Crystal, Space group, System, Functional, Remark, Result, measured
clean W(110) vs. amorphous SiO2 with 4.1 OH/nm², -, "initial uptake of (cyclopentadienyl)tris(dimethylamido)hafnium after the inhibitor bis(dimethylamino)dimethylsilane (100 Pa; a layer with a one-molecule gap in each cell wherever it stays), p_precursor = 10 Pa", transition-state theory on optB88-vdW//r2SCAN+rVV10 (no better than guessing on published processes), "r2SCAN+rVV10 missed its lab check on sticking probabilities; first steps on ideal surfaces, not a film's selectivity; one patch of a glass that a learned potential made; the slab has a lower form; this approach missed its lab check on selectivity; uptake on SiO2 may be too high; uptake on W(110) may be too high", log10 of the uptake rate on W(110) over that on SiO2 (150 °C) 0.0; log10 of the uptake rate on W(110) over that on SiO2 (250 °C) 0.0; log10 of the uptake rate on W(110) over that on SiO2 (350 °C) -0.2, -
Cu2ScAl, Fm-3m, -, RPBE, -, lattice constant a 6.2758 Å, a = 6.199 Å
gas-phase dissociative ionization e⁻ + CoCp(CNMe) → CoCp⁺ + CNMe + 2 e⁻, -, CNMe: methyl isocyanide, r2SCAN-D4//ωB97X-D3(BJ), not checked against measurements, thermochemical threshold energy at 0 K 9.25 eV, -
"OH on Si0.5Ge0.5(100)-(2×1):H, one H on every dimer atom", -, "not dissociated, surface concentration 0.82E14 cm-2", ωB97M-V//r2SCAN+rVV10, not checked against measurements; one random arrangement of the alloy; a bond of the surface opens, adsorption energy (negative if bound) -2.77 eV, -